Simulation summary

PET-MAD-S 1.6 (machine-learned potential) gives TiWN [P31m] a formation energy per atom of -0.95 eV atom⁻¹.
PET-OMAD-S (machine-learned potential) predicts that CaCu2O2 [I41/amd] has a mean atomic volume of 12.8 Å³/atom.
DFT (PBE) gives AgPO₃ [Fd3̄m] a Poisson's ratio (Voigt–Reuss–Hill average) of 0.316, an isotropic aggregate VP of 7.058 km/s, an isotropic aggregate VS of 3.658 km/s and an elastic Debye temperature θD of 565.4 K.
r2SCAN meta-GGA predicts that AgMnVO₄ [Pnma] has a largest local magnetic moment (spin contribution) of 4.500 μB.
GFN1-xTB (tight binding) predicts that InGaAlAs₃ [P3m1] has a mean atomic volume of 23.8 Å³/atom.
r2SCAN meta-GGA predicts that NbWC₂ [Pmm2] has a density of states within about 0.2 eV of the Fermi energy of 0.607 states/eV per atom and an average band velocity magnitude at EF of 3.708 10⁵ m/s.
GFN1-xTB (tight binding) predicts that Ga6P4AsSb [Cm] has a bulk modulus of 64 GPa.
SevenNet-l3i5 (machine-learned potential) gives L10 FePt [P4/mmm] (remark: without LO-TO splitting) a highest Γ-point phonon frequency of 213 cm⁻¹.
r2SCAN+rVV10 predicts that a 2D slab of GeSe (in-plane strain: +0.75%, biaxial) has an ionisation energy of 4.98 eV.
DFT (PBE) predicts that galena (PbS) (uniaxial strain ∥ [110]: +4.5%, transverse dimensions constant) (remark: without LO-TO splitting) has a highest Γ-point phonon frequency of 27 cm⁻¹. In experiments on unstrained PbS (Fm-3m), the highest zone-centre phonon is 65 cm⁻¹ (at 300 K).
GFN1-xTB (tight binding) predicts that Sn2GeSi [Pmm2] (+0.75% biaxial strain in the (100) plane) has a mean atomic volume of 27.8 Å³/atom.
PET-OMat-S (machine-learned potential) predicts that Cu₂AlSe₂ [I4/mmm] (at the lattice parameters of Cu₂TlSe₂) has a lowest q = 0 optical phonon frequency ν_opt (minus sign if imaginary) of -102.0 cm⁻¹.
PBE+D3(BJ)-ATM predicts that AlN [F4̄3m] (-1% equibiaxial strain in (111)) has an E(ε) − E(0) of 3.289 meV atom⁻¹ and an average of the two in-plane principal stresses (tension taken as positive) of -5.119 GPa.
PBE+D3(BJ) gives BaCl₂ [P3̄m1] a calculated smallest valence-to-conduction band gap at the same k-point of 5.077 eV.
DFT (PBEsol) gives Fe₃PtNi₄ [P4/mmm] (uniaxial strain ∥ [001]: +1%, transverse dimensions constant) a density of states within about 0.2 eV of the Fermi energy of 0.752 states/eV per atom, a spin polarization ratio near the Fermi energy of -54.83 %, a largest local magnetic moment (spin contribution) of 2.806 μB, an E(ε) − E(0) of 0.964 meV atom⁻¹ and a uniaxial stress (+ tensile, − compressive) of 2.941 GPa.
DFT (PBEsol) predicts that ordered Ta₀.₅Nb₀.₅B [Amm2] (+2.25% shear, axes [001] and [100]) has a density of states within about 0.2 eV of the Fermi energy of 0.222 states/eV per atom, an average band velocity magnitude at EF of 6.080 10⁵ m/s, an E(ε) − E(0) of 3.704 meV atom⁻¹ and a stress in shear of 4.737 GPa.
DFT (PBE) gives ZrNbF₆ [Fm3̄m] a formation energy per atom of -3.15 eV atom⁻¹.
rVV10 gives SnTe [Pnma] a calculated Eg of 0.25 eV. When SnTe (phase not stated) is measured, the band gap is 0.3 eV (4 K, approximate).
DFT-LDA predicts that ordered InP₀.₅Sb₀.₅ [R3m] has a density of states within about 0.2 eV of the Fermi energy of 0.061 states/eV per atom.
vdW-DF-cx predicts that Be₃CdS₂Te₂ [R3m] (at the lattice parameters of Be₃ZnS₂Te₂) has a calculated Eg of 1.73 eV.
PW91 gives HgAl2CSi [P3m1] (at 3 GPa) a calculated Eg of 0.00 eV.
PET-OMat-S (machine-learned potential) gives ordered Sn₀.₅Ge₀.₅Te₂ [P3̄m1] (remark: doubtful: it includes the strain energy of another functional's geometry) a formation energy per atom of -0.05 eV atom⁻¹.
PET-MAD-S 1.6 (machine-learned potential) predicts that ordered Cd₀.₄Zn₀.₆S₀.₆Se₀.₄ [R3m] has a bulk modulus of 61 GPa.
vdW-DF-cx predicts that RbBiO₃ [Pm3̄m] has a density of states within about 0.2 eV of the Fermi energy of 0.416 states/eV per atom.